compound & space group & theory & remark & result & expt. \\
\hline
monoclinic HfO₂ & - & vdW-DF-cx & - & average volume per atom 11 Å3/atom & volume 11.53 Å³/atom (diffraction) \\
Ga₄SnS₇ & Pc, #7 & PBE+D3 & D3 may have made this false & unit-cell parameter a 7.280 angstrom; cell parameter along the b axis 6.350 angstrom; c 12.426 angstrom; lattice parameter β 106.18 degrees & a = 7.269, b = 6.361, c = 12.408 Å (293 K, X-ray diffraction, on the paper's own axes) \\